First-principles data

Formula & Symmetry & Case & experiment & Method & Remark & Result \\
\hline
GaInCu$_{2}$Se$_{4}$ & I-42m & - & - & M08-HX & - & theoretical band gap E$_{g}$ 3.43 eV \\
ordered Mg$_{0.5}$Cd$_{0.5}$S & P-4m2 & -3.6% biaxial strain in the (001) plane & - & PBEsol on HSE06 bands + spin-orbit coupling & - & directionally averaged electron mobility at 300 K 252.6 cm²/Vs; mean electron mobility in the plane of strain at 300 K 247.8 cm²/Vs; electron drift mobility at 300 K, perpendicular to the strain plane 262.0 cm²/Vs; μ$_{h}$ (300 K, directional average) 22.70 cm²/Vs; hole mobility at 300 K averaged over directions in the strained plane 24.12 cm²/Vs; hole mobility perpendicular to the strained plane at 300 K 19.87 cm²/Vs \\
HfS$_6$TiZr & P3m1 & - & - & HSE06+D3(BJ) & - & cell volume per atom 20.2 Å3/atom \\
CaGeTe$_{2}$ & Pm & - & - & MACE-MPA-0 (machine-learned potential) & - & Hill-averaged shear modulus G$_{H}$ 17.51 GPa; isotropic Young's modulus in the Voigt–Reuss–Hill (VRH) scheme 44.54 GPa; Hill-averaged Poisson ratio 0.272; polycrystalline longitudinal sound velocity 3.392 km s⁻¹; polycrystalline transverse sound velocity 1.900 km s⁻¹; θ$_{D}$ from elastic constants 199.4 K \\
Sn2PtSe6 & P-31m & - & - & rev-vdW-DF2 & - & enthalpy of formation -0.36 eV per atom \\
SnAu & I4/mmm & - & - & LDA & - & mean density of states in a window of roughly ±0.4 eV centred on E$_{F}$ 0.458 states/eV per atom \\
Mg$_{7}$CaSeSTe$_{6}$ & Pm & - & - & GGA-PBEsol & - & CBM effective mass 0.20 m0 \\
Zr2MoAu & Fm-3m & - & - & HSE & - & enthalpy of formation -0.24 eV per atom \\
ordered Cd$_{0.2}$Zn$_{0.8}$S & R3m & - & Cd0.2Zn0.8S (alloy, F-43m): band gap 3.25 eV (film, 190 nm, optical absorption) & r2SCAN+SOC & - & theoretical band gap E$_{g}$ 2.08 eV \\
Pt2Cu3 & R-3m & - & - & LDA & - & cell volume per atom 12.8 Å3/atom \\
Nb5Ga & P2/m & +0.75% uniaxial strain along [100] & - & r²SCAN & - & lowest optical-branch frequency at the BZ center (negative for an imaginary mode) 97.86 1/cm \\
FeReB$_{2}$ & Amm2 & - & - & optB88-vdW+SOC & - & mean density of states in a window of roughly ±0.2 eV centred on E$_{F}$ 0.667 states/eV per atom; maximum local spin moment 1.454 μB; maximum absolute site-resolved orbital moment m$_{orb}$ 0.040 μB \\
AgRb$_{2}$Br$_{3}$Cl & Amm2 & - & - & HSE & - & theoretical band gap E$_{g}$ 0.00 eV \\
ordered AlP$_{0.6}$As$_{0.4}$ & Imm2 & - & - & GGA-PBEsol & doubtful & CBM effective mass 0.32 m0 \\
ordered Sc$_{0.75}$Al$_{0.25}$N & R-3m & +2% biaxial strain in the (0001) plane & - & r²SCAN & - & total energy per atom referenced to zero strain 13.21 meV atom⁻¹; average in-plane normal stress (+ tensile, − compressive) 9.955 GPa \\
Ti$_{5}$ZrC$_{6}$ & P-3m1 & - & - & PET-OMat-S (machine-learned potential) & - & enthalpy of formation -0.84 eV per atom \\
ordered Cs$_{0.25}$Rb$_{0.75}$I$_{2}$ & Cm & - & - & GGA-PBEsol & - & enthalpy of formation -1.23 eV per atom \\
CuO & F-43m & -2.4% uniaxial strain along [110] & unstrained CuO (monoclinic tenorite, C2/c): highest zone-centre phonon 633.5 cm⁻¹ (powder, in situ Raman) & MACE-MPA-0 (machine-learned potential) & without LO-TO splitting & top zone-centre optical mode 315 1/cm \\
B$_{3}$PAsSb & P3m1 & +1.6% uniaxial strain along [0001] & - & r²SCAN & - & unit cell dimension a 3.436 Å; lattice parameter c 8.594 Å; volumetric mass density 4.914 g/cm³; nearest-neighbor distance averaged over all atoms 2.059 Å; shortest Sb–neighbor distance in the first coordination shell 2.177 Å; maximum first-shell bond length around antimony 2.316 Å \\
ordered InSbSe$_{0.5}$S$_{0.5}$Te$_2$ & Cm, no. 8 & - & - & r2SCAN+D4 & - & theoretical band gap E$_{g}$ 0.31 eV \\
CoSb$_{3}$ & Im-3 & at 1 GPa & CoSb3 (Im-3) at ambient pressure: volume 23.05 Å³/atom (diffraction) & PET-MAD-S 1.6 (machine-learned potential) & - & cell volume per atom 23.0 Å3/atom \\
Zr$_{3}$As$_{2}$O$_{3}$ & Cmcm & - & - & r²SCAN & - & CBM effective mass 0.85 m0 \\
W3Ti & Pm-3n & - & - & HSE & - & mean density of states in a window of roughly ±0.2 eV centred on E$_{F}$ 0.851 states/eV per atom \\
Ti$_{2}$HfO$_{6}$ & Cm & - & - & r²SCAN & - & cell volume per atom 11.7 Å3/atom \\